{"formula": "Cs2CdTiSe4", "sg": "Fddd", "xc": "an optimally tuned hybrid (PBE-based, with a spin-orbit correction)", "computed lowest direct band gap minus fundamental band gap from the optimally tuned hybrid [eV]": 0.01}
{"formula": "CaCuFTe", "sg": "P4/nmm", "xc": "an optimally tuned hybrid (PBE-based)", "tuned short-range Fock exchange fraction α [%]": 31.1, "spread of the Wannier function used for tuning [Å²]": 3.13}
{"formula": "Br2La2Sn", "sg": "R-3m", "xc": "r2SCAN", "computed Kane energy at the minimum direct band gap [eV]": 1.20, "computed blueshift of the optical absorption onset from the electronic band gap [eV]": 0.19}
{"formula": "CdPRb", "sg": "P6_3/mmc", "xc": "r2SCAN, harmonic", "min. optical phonon freq. at Γ (DFT-r2SCAN, neg. if imag.) [cm^-1]": 46, "ω_max(Γ) (r2SCAN, no LO-TO splitting) [cm^-1]": 267, "ω_min at cell-doubling q-points (r2SCAN, negative if imaginary) [cm^-1]": 28, "largest imaginary phonon frequency (r2SCAN, given as negative, 0 if none) [cm^-1]": 0, "maximum phonon frequency (r2SCAN) [cm^-1]": 323, "mean phonon wavenumber at the r²SCAN level [cm^-1]": 129}
{"formula": "bismuth selenoiodide", "sg": "Cmc2_1", "xc": "r2SCAN+rVV10", "cell volume per atom [Å^3/atom]": 36.0, "observed": "BiSeI (Pnma): volume 32.34 Å³/atom (293 K, diffraction)"}
{"formula": "NbO2Cl", "sg": "Pnma", "xc": "r2SCAN", "electronic contribution to the dielectric constant": 3.96}
{"formula": "Ba2SrUO6", "sg": "R-3", "xc": "derived from HSE06 and from the Bethe-Salpeter equation (on r2SCAN's bands)", "photon energy hν of the first singlet exciton (lowest direct HSE06 bandgap minus its binding energy) [eV]": 2.57}
{"formula": "LaP6Si2", "sg": "Cmc2_1", "xc": "r2SCAN+rVV10 with independent particles and HSE06's gap, where absorption reaches 1 per μm", "optical absorption edge taken at α = 1 μm⁻¹ [eV]": 1.50}
{"formula": "ordered Ba0.5Sr0.5Be2N2", "sg": "P4/m", "xc": "HSE06", "computed Eg^dir [eV]": 1.73}
{"formula": "Be3Si3VZr3", "sg": "Amm2", "xc": "r2SCAN", "remark": "the magnetic order is undecided", "largest atomic magnetic moment [μB]": 0.86, "saturation magnetization [T]": 0.05, "absolute spin polarisation at the Fermi level [%]": 26, "E(lowest non-FM order) − E(FM) [meV per magnetic atom]": -1.7}
{"formula": "Co2H9Rb3", "sg": "R3m", "xc": "HSE06", "computed Eg^dir [eV]": 3.98}
{"formula": "HgLi2Pb", "sg": "P4/mmm", "xc": "isotropic Eliashberg theory in PBEsol", "isotropic Eliashberg Tc [K]": 1.8}
{"formula": "Br6Cs2SnV", "sg": "Fm-3m", "xc": "r2SCAN+U+rVV10", "net magnetization [μB/atom]": 0.00}
{"formula": "Al2LiN4Ta", "sg": "I-4", "xc": "r2SCAN", "ρ_calc [g cm⁻³]": 5.41, "formation energy with respect to competing phases [meV/atom]": 122, "atomization energy per atom [eV/atom]": 5.82}
{"formula": "vanadyl hydroxide", "sg": "Ima2", "xc": "r2SCAN+D4", "net magnetization [μB/atom]": 0.00}
{"formula": "Cl4PbSr", "sg": "Pmn2_1", "case": "wavelength: 1550", "xc": "crystal optics for second-harmonic generation (r2SCAN+rVV10's bands, shifted to HSE06's gap)", "spatial walk-off in the optimum phase-matching direction for SHG of 1550 nm light [°]": 0.2, "optical anisotropy Δn (1550 nm)": 0.026, "shortest phase-matched second-harmonic wavelength [nm]": 710}
{"formula": "LiPtTe", "sg": "F-43m", "xc": "r2SCAN", "net magnetization [μB/atom]": 0.00}
{"formula": "Si(CN2)2", "sg": "P-4", "xc": "r2SCAN+rVV10", "net magnetization [μB/atom]": 0.00}
{"formula": "CMg2Mo3", "sg": "P4_132", "xc": "PBEsol", "ρ_calc [g cm⁻³]": 6.85, "total DOS at the Fermi energy [per eV per atom]": 0.35}
{"formula": "CaGeMg", "sg": "P4/nmm", "xc": "DD-RSH-CAM with spin-orbit coupling", "computed VBM–CBM gap [eV]": 0.32}
{"formula": "BrPSe", "sg": "P2_1/c", "xc": "HSE06", "computed Eg^dir [eV]": 2.80}
{"formula": "scandium chromate", "sg": "R-3", "xc": "r2SCAN", "ΔEf [eV/atom]": -2.41}
{"formula": "HgMg2Pd", "sg": "Fm-3m", "xc": "r2SCAN", "width of the hyperbolic energy window [eV]": 0.00, "CIELAB chroma C*ab": 5, "lightness L*": 92, "CIELAB red–green component": -4, "CIELAB b*": 3, "lowest of the three principal plasma energies [eV]": 7.94}
{"formula": "sudovikovite (platinum diselenide)", "xc": "r2SCAN+D4", "E_exf per unit area [meV Å⁻²]": 19.6, "E_exf (no vdW term) [meV Å⁻²]": 3.6}
{"formula": "AcCaTl2", "sg": "Fm-3m", "xc": "r2SCAN", "ΔEf [eV/atom]": -0.52}
{"formula": "Ra2P", "sg": "Pnma", "xc": "r2SCAN", "ΔEf [eV/atom]": -0.86}
{"formula": "OPb4Se3", "sg": "P2_1/m", "xc": "HSE06", "computed Eg^dir [eV]": 1.02}
{"formula": "Ag3AuSe2", "sg": "I4_132", "xc": "HSE06", "computed VBM–CBM gap [eV]": 0.96, "observed": "band gap 0.9 eV (powder, diffuse reflectance)"}
{"formula": "CrCuB", "sg": "Cmcm", "xc": "r2SCAN", "net magnetization [μB/atom]": 0.55}
{"formula": "HgS3Zn2", "sg": "Cc", "xc": "r2SCAN, of the electrons alone, at long wavelengths", "n_max − n_min": 0.034, "refraction index": 2.527}
{"formula": "GeRb2Se3", "sg": "C2/m", "xc": "r2SCAN", "ΔEf [eV/atom]": -1.03}
{"formula": "thorium titanate", "sg": "C2/m", "case": "window: 120 400", "xc": "r2SCAN", "dominant Raman peak position (120–400 cm⁻¹ window) [cm^-1]": 176, "dS/dΩ of the strongest Raman line within 120–400 cm⁻¹ [10⁻⁹ per cm and steradian]": 478.5, "combined scattering efficiency of all Raman peaks from 120 to 400 cm⁻¹ (longitudinal optical phonons omitted) [10⁻⁹ per cm and steradian]": 1135.3, "area fraction of the most intense Raman band in the 120–400 cm⁻¹ range among all bands above 50 cm⁻¹ (excluding longitudinal modes) [%]": 13, "highest Γ-point phonon frequency without LO–TO splitting [cm^-1]": 763, "observed": "highest zone-centre phonon 765 cm⁻¹ (brannerite (monoclinic), ceramic, Raman spectroscopy)"}